Computed values

## NaLaSn2O6 (space group P4/mmm)
r2SCAN meta-GGA results
ΔH_f: -2.32 eV/atom

## ordered Hf0.5Ti0.5O2 (space group R-3m)
GGA-PBEsol results
ΔH_f: -3.16 eV/atom
lab value: HfTiO4 (orthorhombic alpha-PbO2 type, disordered, Pbcn): formation enthalpy = -2034 kJ/mol (powder, 298 K, oxide-melt solution calorimetry with tabulated oxide enthalpies)

## CaIrO2S (space group P4/mmm)
GGA-PBE results
ΔH_f: -1.08 eV/atom

## ordered Hf0.25Zr0.75S2 (space group Pmmm)
MACE-MPA-0 (machine-learned potential) results
ΔH_f: -1.28 eV/atom

## Ga2AlBAs4 (space group Cm)
GGA-PBEsol results
ΔH_f: -0.16 eV/atom

## ordered Hf0.5Zr0.25Ti0.25O2 (space group I-42m)
GGA-PBEsol results
ΔH_f: -3.48 eV/atom

## GeSiO4 (space group C2)
r2SCAN meta-GGA results
remark: doubtful: it includes the strain energy of another functional's geometry
ΔH_f: -2.35 eV/atom

## SrLaCrO4 (space group P2_12_12_1)
PBE+U results
ΔH_f: -3.08 eV/atom

## Nb2CN (space group Imm2)
vdW-DF-cx results
remark: doubtful: it includes the strain energy of another functional's geometry
ΔH_f: -0.86 eV/atom

## ordered InSbP0.5As1.5 (space group Pmm2)
GGA-PBEsol results
ΔH_f: -0.02 eV/atom

## MnFe2Sn (space group P4/mmm)
SevenNet-l3i5 (machine-learned potential) results
remark: doubtful: it relaxed to a cell whose proportions differ from the given one's by over 8%
ΔH_f: 0.07 eV/atom

## ordered BiSbSe0.5Te2.5 (space group Cm)
DFT-LDA results
remark: doubtful: it includes the strain energy of another functional's geometry
ΔH_f: -0.12 eV/atom